DFT results

C14H4Te12 (space group P-1), at 4.5 GPa
functional: rVV10
V/N: 17.8 Å3/atom

tetragonal LaPd6Bi (space group P4/mmm)
functional: MACE-MPA-0 (machine-learned potential)
remark: without LO-TO splitting
maximum zone-center phonon frequency (no LO-TO splitting): 141 cm-1

tetragonal Sr4MgSe5 (space group I4/mmm)
functional: MACE-MPA-0 (machine-learned potential)
enthalpy of formation: -1.85 eV per atom

Sr2CuO2I (space group R-3m), -2.4% biaxial strain in the (0001) plane
functional: PET-MAD-S 1.6 (machine-learned potential)
V/N: 23.1 Å3/atom

monoclinic Mo5Ni2 (space group C2/m), P = 3 GPa
functional: DFT (r2SCAN)
maximum first-shell bond length around molybdenum: 2.954 angstrom
volumetric change: -1.179 %

orthorhombic Ba2RhPdSn4 (space group Amm2), P = 1.5 GPa
functional: DFT (LDA)
calculated VBM–CBM gap: 0.00 eV

orthorhombic MgHg2Hf3Ti3Ag3 (space group Cmm2), under uniaxial strain of -0.5% in the [010] direction
functional: DFT (r2SCAN)
V/N: 19.1 Å3/atom

rhombohedral Ga4BN4As (space group R3m), P = 1 GPa
functional: DFT (r2SCAN)
R at 589 nm: 17.04 %
index of refraction at 589 nm: 1.636
589 nm extinction coefficient: 0.969
index of refraction at 193 nm: 2.205
193 nm extinction coefficient: 1.356

orthorhombic PtCo3Al (space group Imm2)
functional: EAM (force field)
remark: doubtful: it relaxed to a cell whose proportions differ from the given one's by over 8%
bulk modulus K: 164 GPa

La6As2SbBi3 (space group C2/m), +2% biaxial strain in the (010) plane
functional: DFT (r2SCAN)
N(E) within ~0.4 eV of E_F: 0.141 states/eV per atom
strain energy E_s: 8.765 meV/atom
half-trace of the in-plane stress tensor (compression negative): 2.029 GPa

rhombohedral AlCuF6 (space group R-3)
functional: SevenNet-l3i5 (machine-learned potential)
enthalpy of formation: -2.43 eV per atom

La2Se2HF (space group P-6m2)
functional: TASK
electron effective mass m*: 0.51 m0

CaHfPb2O6 (space group P4mm)
functional: DFT-PBEsol
remark: without LO-TO splitting
maximum zone-center phonon frequency (no LO-TO splitting): 724 cm-1

hexagonal Zr4O2SbS (space group P-6m2), under +2.25% shear between [0001] and [1-100]
functional: hybrid DFT (HSE06)
N(E) within ~0.2 eV of E_F: 0.362 states/eV per atom
strain energy E_s: 2.023 meV/atom
shear stress component: 1.828 GPa

orthorhombic Nb2O5 (niobium pentoxide) (space group Pmma), (001)-plane biaxial strain: +2%
functional: MACE-MPA-0 (machine-learned potential)
V/N: 13.5 Å3/atom
measured: unstrained Nb2O5 (C2/c): volume = 11.91 Å³/atom (diffraction)

Y2MnS4 (space group Fd-3m), +1% uniaxial strain along [001]
functional: hybrid DFT (HSE06)
magnetic moment per atom: 0.71 μB per atom

orthorhombic Pd5SnAs2 (space group Immm)
functional: DFT-PBEsol
remark: without LO-TO splitting
maximum zone-center phonon frequency (no LO-TO splitting): 249 cm-1

orthorhombic TaMoIr2Co4 (space group Cmmm), under uniaxial strain of -0.75% in the [001] direction
functional: PET-OMat-S (machine-learned potential)
V/N: 12.9 Å3/atom

monoclinic CsAlS2 (space group C2/c), using the CsAlSe2 cell parameters
functional: hybrid DFT (HSE06)
mean nearest-neighbour (NN) spacing: 2.677 angstrom
avg. NN distance at the S site (2 neighbors): 2.275 angstrom

tetragonal Ba2HFBr2 (space group P-4m2)
functional: DFT-PBEsol
Debye characteristic temperature from elastic data: 217.8 K

tetragonal TaTiSi (space group P4/nmm)
functional: DFT-PBEsol
remark: doubtful: the cell is unstable against strain in DFT
second-order elastic constant C11: 181.8 GPa
second-order elastic constant C12: 220.5 GPa
second-order elastic constant C13: 83.98 GPa
second-order elastic constant C33: 360.0 GPa
second-order elastic constant C44: 69.09 GPa

monoclinic C6N6O3 (space group P21/c), P = 2 GPa
functional: HSE06+D3(BJ)
lowest zone-center optical phonon frequency (negative if imaginary): 29.43 cm-1

monoclinic UCu2P2O10 (space group C2/m), (010)-plane biaxial strain: +1%
functional: DFT-PBEsol
V/N: 13.2 Å3/atom

tetragonal MnNi5Al (space group P4/mmm)
functional: DFT (r2SCAN)
remark: not the ground state; doubtful
shear modulus (VRH average): 52.40 GPa
modulus of elasticity (Hill average): 141.2 GPa
second-order elastic constant C11: 274.1 GPa
second-order elastic constant C12: 64.67 GPa
second-order elastic constant C13: 138.6 GPa
second-order elastic constant C33: 167.8 GPa

tetragonal Ni4IrPdGe2 (space group P-4m2)
functional: rev-vdW-DF2
N(E) within ~0.2 eV of E_F: 0.974 states/eV per atom

tetragonal FePdPt2Ni4 (space group P-4m2), P = 3 GPa
functional: DFT-PBEsol
N(E) within ~0.4 eV of E_F: 1.202 states/eV per atom
spin polarization ratio near the Fermi energy: -38.75 %
largest local magnetic moment (spin contribution): 2.879 μB

K4Na2SbBi (space group P-6m2), -2.4% uniaxial strain along [1-100]
functional: PBE0
calculated lowest direct band-gap energy E_dir: 1.191 eV

bcc Sn (space group Im-3m), at 3 GPa
functional: vdW-DF2
N(E) within ~0.2 eV of E_F: 0.667 states/eV per atom
avg. Fermi velocity v_F: 12.46 10⁵ m/s

rhombohedral Nb3Ru4In (space group R-3m)
functional: vdW-DF3-opt2
enthalpy of formation: -0.21 eV per atom

CoNi5In2 (space group I4/mmm)
functional: DFT-PBEsol
bulk modulus K: 178 GPa

trigonal Sr6AgPt (space group P-3)
functional: DFT (r2SCAN)
N(E) within ~0.4 eV of E_F: 0.760 states/eV per atom
total-energy difference E − E(ordered R-3): 9.431 meV/atom

trigonal B2Al4N3As3 (space group P3m1)
functional: DFT (r2SCAN)
enthalpy of formation: -0.37 eV per atom